First-principles data

Compound & Space group & Functional & Result & experiment \\
\hline
cubic CsSnCl3 & Pm-3m & r2SCAN+rVV10 & E$_{coh}$ 3.33 eV per atom & - \\
hexagonal PbPt & - & LDA & cell volume per atom 21.4 Å^3/atom & volume 21.49 Å³/atom (diffraction) \\